rankinite (tricalcium disilicate)
functional: r²SCAN+rVV10
elongation of the equilibrium shape: 1.09
flatness of the equilibrium shape: 1.031
share of the equilibrium shape on its main form of face: 17 %
mean surface energy of the equilibrium shape: 1.14 J/m²
formation energy of a 5 nm particle: -3.227 eV per atom
sphericity of the equilibrium shape: 0.94

cubic N1 Pt2 Zr4 (111) in Fd-3m
functional: r²SCAN
remark: on the Zr3Pt side of (111), O next to Zr, H to Pt and Zr
barrier to splitting adsorbed H2O in r2SCAN: 0.25 eV
energy of H2O's fragments side by side in r2SCAN: -3.27 eV
transition-state energy for splitting H2O in r2SCAN: -0.935 eV

Ca26MnO27 in Fm-3m
functional: r²SCAN0
theoretical band gap: 5.55 eV

cubic spinel cadmium indate
functional: r²SCAN+rVV10
volume: 13.8 Å³ per atom
experiment: volume 13.75 Å³/atom (diffraction)

CdIn4As4Se in R3m
functional: HSE
theoretical band gap: 0.44 eV

cubic C4 W1 Zr3 in Pm-3m
functional: r²SCAN
theoretical band gap: 0.00 eV

wurtzite zinc telluride in P6_3mc
functional: DD-RSH-CAM with spin-orbit coupling
theoretical excess of the least direct gap over the band gap by DD-RSH-CAM: 0.00 eV

orthorhombic Ba1 Sc2 Te4 in Pnma
functional: a search for surface states (r²SCAN+rVV10)
theoretical reach of empty surface states into the gap: 0.01 eV
theoretical reach of filled surface states into the gap: 0.00 eV
theoretical part of the gap that surface states fill: 0.01 eV

HfSn15S32 in R-3m, (02-21) surface
functional: r²SCAN
ionization energy: 5.98 eV

rhombohedral P3 Rb1 Zn4 in R-3m
functional: r²SCAN
volume: 20.6 Å³ per atom
experiment: P3 Rb1 Zn4 (P4/mmm): volume 20.74 Å³/atom (200 K, diffraction)

Zn12W11TeO48 in C2
functional: r²SCANh
formation energy: -2.06 eV per atom

tetragonal Ac2 Sn1 Te1 in I4_1/amd
functional: HSE
theoretical band gap: 0.00 eV

Cu2CdSnTe4 in I-42m
functional: HSE
theoretical band gap: 0.69 eV

RuSbS in P21/c, neutral Sb vacancy
functional: r²SCAN+rVV10
change of the net moment by a vacancy: 0.96 μB

tetragonal Ge1 O6 Te1 Zn1 (100) in P4_2nm
functional: r²SCAN
surface energy: 1.12 J/m²

tetragonal Cl7 Cs3 Mg2 in I4/mmm
functional: r²SCAN+rVV10
elongation of the equilibrium shape: 1
flatness of the equilibrium shape: 2.03
share of the equilibrium shape on its main form of face: 52 %
mean surface energy of the equilibrium shape: 0.23 J/m²
formation energy of a 5 nm particle: -2.277 eV per atom
sphericity of the equilibrium shape: 0.81

orthorhombic Ba4 In1 O1 (010) in Cmcm
functional: r²SCAN+rVV10
work function: 2.30 eV

tetragonal Dy2 In1 Te1 in P4/mmm, non-spin-polarized
functional: r²SCAN
density: 7.99 g/cm³
states at Fermi level: 0.775 per eV per atom

monoclinic niobium ditelluride
functional: r²SCAN+rVV10
shear modulus: 26 GPa
Young's modulus: 65 GPa

beta-calcium pentafluoroaluminate
functional: DD-r²SCANH
theoretical band gap: 13.72 eV

YIn15Sb16 in Cm
functional: r²SCAN+rVV10
theoretical band gap: 0.34 eV

orthorhombic Cr1 Mn1 O6 Te1 in P2_12_12
functional: r²SCAN+U+rVV10
bulk modulus: 63 GPa

zinc aluminate spinel in Fd-3m
functional: a hybrid's calculation of manganese's light (HSE06 ΔSCF on r²SCAN+U's structure, scaled to measurement)
energy of Mn²⁺'s emission: 2.393 eV

orthorhombic B4 Mo3 Ti3 in Amm2
functional: r²SCAN
bulk modulus: 253 GPa

monoclinic Al1 Cu1 S1 Te1 in Cc
functional: r²SCAN
formation energy: -0.66 eV per atom

LiGe2N3 in Cmc21, O on N's site
functional: the study of a defect in HSE06 (on r²SCAN's structures)
defect's acceptor level by HSE06, above the valence-band top: 3.81 eV
defect's deepest level by HSE06, from the nearer band edge: 0.57 eV
dopant donor level below the conduction-band bottom, by HSE06: 0.57 eV

tetragonal Al2 Bi1 P1 in P-4m2
functional: r²SCAN
shear modulus: 36 GPa
Young's modulus: 91 GPa

orthorhombic Ga3 La2 Sn3 in Pmmm
functional: r²SCAN
density: 7.03 g/cm³
energy above competing phases: 88 meV/atom
cohesive energy: 3.81 eV/atom
states at Fermi level: 0.46 per eV per atom

monoclinic Ba8 In8 O19 in Cm
functional: HSE06 with spin-orbit coupling where it matters, at 300 K
density-of-states mass of the electrons in HSE06: 0.54 mₑ

trigonal Co6 H1 in P-3m1
functional: r²SCAN
largest atomic moment: 1.97 μB
magnetisation: 0.00 T
size of the spin polarisation at Fermi level: 0.00 %
lead of parallel spins over the best other order: -15 meV per magnetic atom

tetragonal F4 S2 Sm2 Sr1 in I4/mmm
functional: G0W0 from r²SCAN
remark: 4f levels left out
theoretical band gap by G0W0: 3.48 eV

magnesite (magnesium carbonate) in R-3c
functional: HSE
theoretical least direct gap: 7.69 eV